{"formula": "MoAl5", "sg": "P-62m", "xc": "DFT (r2SCAN)", "calculated bandgap energy [eV]": 0.00}
{"formula": "ordered Ga0.8Al0.2As", "sg": "I-4", "xc": "hybrid DFT (HSE06)", "calculated bandgap energy [eV]": 1.67, "lab value": "Ga0.8Al0.2As (alloy, F-43m): band gap 1.76 eV (film, low temperature, -400 mV bias, photocurrent onset)"}
{"formula": "CaLiBi", "sg": "I4/mmm", "xc": "hybrid DFT (HSE06)", "calculated bandgap energy [eV]": 0.00}
{"formula": "BeZn4S4Se", "sg": "R3m", "xc": "DFT (r2SCAN)", "calculated bandgap energy [eV]": 2.43}
{"formula": "scheelite lutetium orthoniobate", "sg": "I41/a", "xc": "DFT (r2SCAN)", "calculated bandgap energy [eV]": 4.20}
{"formula": "YScCu2", "sg": "Fm-3m", "xc": "DFT (r2SCAN)", "calculated bandgap energy [eV]": 0.00}
{"formula": "HgZn3SeTe3", "sg": "P3m1", "xc": "DFT (r2SCAN)", "calculated bandgap energy [eV]": 0.27}
{"formula": "Fe5Pb", "sg": "P-3m1", "xc": "DFT (r2SCAN)", "calculated bandgap energy [eV]": 0.00}
{"formula": "elemental manganese", "sg": "R-3m", "case": "at 5 GPa", "xc": "WC", "calculated bandgap energy [eV]": 0.00, "lab value": "Mn (P4132) at ambient pressure: band gap 0 eV (a metal, no gap)"}
{"formula": "InSiS3", "sg": "C2/m", "xc": "M06", "calculated bandgap energy [eV]": 2.37}
{"formula": "NbCo2Al3", "sg": "P4/mmm", "xc": "DFT-LDA", "calculated bandgap energy [eV]": 0.00}
{"formula": "Ti2Mg", "sg": "C2/m", "xc": "hybrid DFT (HSE06)", "calculated bandgap energy [eV]": 0.00}
{"formula": "ordered GaP0.25Sb0.75", "sg": "Amm2", "xc": "DFT (r2SCAN)", "calculated bandgap energy [eV]": 0.00}
{"formula": "Pb2GeSeTe2", "sg": "Imm2", "case": "on the lattice of Pb2SnSeTe2", "xc": "hybrid DFT (HSE06)", "calculated bandgap energy [eV]": 1.09}
{"formula": "AgPdSn2", "sg": "P4/mmm", "xc": "SCAN+rVV10", "calculated bandgap energy [eV]": 0.00}
{"formula": "CuAlS2", "sg": "P-4m2", "xc": "sX-LDA", "calculated bandgap energy [eV]": 2.74, "lab value": "CuAlS2 (chalcopyrite, I-42d): band gap 3.5 eV"}
{"formula": "InGa2P3", "sg": "Cmc21", "case": "+2.4% biaxial strain in the (100) plane", "xc": "DSH", "calculated bandgap energy [eV]": 1.84}
{"formula": "chalcopyrite magnesium germanium diarsenide", "xc": "hybrid DFT (HSE06)", "calculated bandgap energy [eV]": 1.52}
{"formula": "ordered Mg0.125Cd0.875Te", "sg": "P3m1", "xc": "DSH", "calculated bandgap energy [eV]": 2.13}
{"formula": "AuAsS2", "sg": "P-1", "xc": "DD-RSH-CAM", "calculated bandgap energy [eV]": 1.31}
{"formula": "zinc hexafluorostannate", "sg": "R-3", "case": "+3% biaxial strain in the (0001) plane, other dimensions held", "xc": "vdW-DF-cx", "calculated bandgap energy [eV]": 3.85}
{"formula": "strontium monoxide", "sg": "P42/mnm", "case": "on the lattice of BaO", "xc": "evGW0@r2SCAN", "calculated bandgap energy [eV]": 3.65, "lab value": "unstrained SrO (phase not stated): band gap 5.7 eV (indirect, approximate)"}
{"formula": "K2CaMgP2", "sg": "P-4m2", "xc": "QSGW", "calculated bandgap energy [eV]": 2.86}
{"formula": "HfTiSi2S8", "sg": "I-4m2", "case": "-1.5% uniaxial strain along [100]", "xc": "hybrid DFT (HSE06)", "calculated bandgap energy [eV]": 1.84}
{"formula": "ordered Cd0.4Zn0.6O", "sg": "Cm", "xc": "evGW@r2SCAN", "calculated bandgap energy [eV]": 1.57, "lab value": "Cd0.4Zn0.6O (alloy, wurtzite, P63mc): optical gap 2.95 eV (direct, electrodeposited polycrystalline film, optical transmission)"}
{"formula": "Zn3S2Te", "sg": "P3m1", "case": "-1.5% biaxial strain in the (0001) plane, other dimensions held", "xc": "DFT (PBEsol)", "calculated bandgap energy [eV]": 0.19}
{"formula": "Ba2AuO2F", "sg": "R-3m", "xc": "DD-RSH-CAM", "calculated bandgap energy [eV]": 5.06}
{"formula": "ordered Mg0.25Zn0.75Se", "sg": "P-43m", "xc": "DFT (PBEsol)", "calculated bandgap energy [eV]": 1.47}
{"formula": "Mn2BiSe", "sg": "C2/m", "xc": "hybrid DFT (HSE06)", "calculated bandgap energy [eV]": 0.00}
{"formula": "LaY2LuO6", "sg": "P3m1", "xc": "hybrid DFT (HSE06)", "calculated bandgap energy [eV]": 5.48}
{"formula": "RbKHgO2", "sg": "I4mm", "xc": "DFT (r2SCAN)", "calculated bandgap energy [eV]": 2.52}
{"formula": "WMoSiGe3", "sg": "Cm", "case": "-0.5% uniaxial strain along [100]", "xc": "hybrid DFT (HSE06)", "calculated bandgap energy [eV]": 0.00}